Simulation summary

ZrSnSe4 (space group P2/m) / rVV10 / B0 35 GPa
manganese nickel sulfide MnNi3S4 (space group P-43m), ε_biax = -2.25% in the (110) plane, all other strains zero / GGA-PBEsol / theoretical bandgap 0.00 eV
ordered Na0.5Rb0.5BiS2 (space group C2) / GGA-PBEsol / lowest zone-centre optic mode frequency (negative when imaginary) 44.15 1/cm / mean electronic dielectric constant ε∞ 7.143 / n∞ (orientational average) 2.673
Ge2P2Te5 (space group P-3m1), at the lattice parameters of Ge2As2Te5 / GGA-PBEsol / theoretical lowest direct band-gap energy E_dir 0.293 eV
tungsten / GFN1-xTB (tight binding) / cell volume per atom 17.1 A^3/atom [expt.: volume 15.85 Å³/atom (diffraction)]
potassium palladium oxide K2PdO3 (space group C2/m) / optPBE-vdW / theoretical bandgap 0.56 eV
SrZrO3 (space group Pnma), +2% biaxial strain in the (001) plane / GGA-PBEsol / static k value 45.2 [expt.: unstrained SrZrO3 (Pnma): static permittivity 30 (ceramic, at 11 GHz)]
rubidium lithium hafnium fluoride RbLiHfF6 (space group P312) / GGA-PBEsol / effective mass of electrons 0.61 m₀
Cu2CdSiS2Te2 (space group C2) / HSE06 / formation enthalpy -0.45 eV/atom
Mg3CdO4 (space group C2/m), on the lattice of Mg3ZnO4 / r²SCAN / mean NN distance 2.051 Å / average nearest-neighbor distance at the 6-coordinate Cd site 2.223 Å
RuNO2F6 (space group Cmmm), P = 6 GPa / optB88-vdW (remark: doubtful: differences from other cells or methods may come from unequal k-meshes, smearings or other settings) / max. atomic spin moment ms 2.045 Bohr magnetons
silver calcium scandium fluoride AgCaScF6 (space group P3) / HSE06 / theoretical bandgap 5.58 eV
ordered Cd0.75Zn0.25Te0.25S0.75 (space group Pmm2) / GGA-PBEsol (remark: doubtful) / static k value 10.7
bismuth oxyselenide (space group I4/mmm) / GLLB-SC / theoretical bandgap 1.60 eV
magnesium yttrium gallium silicide Mg2Y6Ga3Si (space group I4mm) / HSE12+SOC / cell volume per atom 23.8 A^3/atom
intermetallic MnVCo6Ga4 (space group C2/m) / LDA (remark: doubtful: it includes the strain energy of another functional's geometry) / energy relative to the composition-weighted average of MnCo3Ga2 and VCo3Ga2 in their Cmmm forms -13.74 meV atom⁻¹